Calculations on ZrO2 [P42/nmc] (+4.5% shear strain between [100] and [001]) with r2SCAN+D3(BJ) (remark: without LO-TO splitting) yield a highest optical phonon frequency at Γ of 658 1/cm. Measurements on unstrained ZrO2 (tetragonal, P42/nmc) find a highest zone-centre phonon of 648 cm⁻¹ (powder, Raman spectroscopy).